DFT results

formula, symmetry, system, functional, remark, result, observed
MoAgNi2, I4/mmm, -, TM, -, calculated band gap 0.00 eV, -
Al1 La2 Rh3, "R-3m, no. 166", -, GGA-PBEsol, -, average volume per atom 18.6 Å3/atom, -
C4 Hg1 Mg1 N4 S4, "I-4, no. 82", -, HSE06, -, CBM effective mass 1.76 m_0, -
Ni1 Pt2 W1, "Pmmm, no. 47", -, GGA-PBEsol, -, average volume per atom 14.0 Å3/atom, -
Co1 Ga1, "R-3m, no. 166", -, GGA-PBEsol, -, average volume per atom 11.4 Å3/atom, Co1 Ga1 (Pm-3m): volume 11.98 Å³/atom (diffraction)
Au1 Cu5 Ga2, "I4/mmm, no. 139", -, optPBE-vdW, -, enthalpy of formation -0.05 eV per atom, -
Hf1 O8 Si1 Sn2, "Cmmm, no. 65", -, GGA-PBEsol, without LO-TO splitting, top zone-centre optical mode 800 1/cm, -
CoZnSb, F-43m, -, MACE-MPA-0 (machine-learned potential), without LO-TO splitting, top zone-centre optical mode 178 1/cm, -
Bi1 In1 O3, "R3c, no. 161", -, GGA-PBEsol, -, "lowest q = 0 optical phonon frequency ν_opt (minus sign if imaginary) 83.13 1/cm; κl,avg (300 K) 4.649 W/m·K; κL perpendicular to c at 300 K 4.556 W/m·K; c-axis lattice thermal conductivity at 300 K 4.836 W/m·K; mean κ_lat of the monoisotopic crystal at T = 300 K 4.650 W/m·K", -
Ca1 Pd1 Ru1 Si2, "I-4m2, no. 119", -, HISS, -, compression modulus 134 GPa, -
Cu1 Mg2 Sc2, "I4/mmm, no. 139", uniaxial [100] strain of -1%, HSE03, -, density of states within about 0.2 eV of the Fermi energy 0.482 states/eV per atom, -
Nb1 Rh1 Sn1, "F-43m, no. 216", uniaxial [111] strain of +0.75%, r2SCANh, -, calculated Eg^dir 1.596 eV, -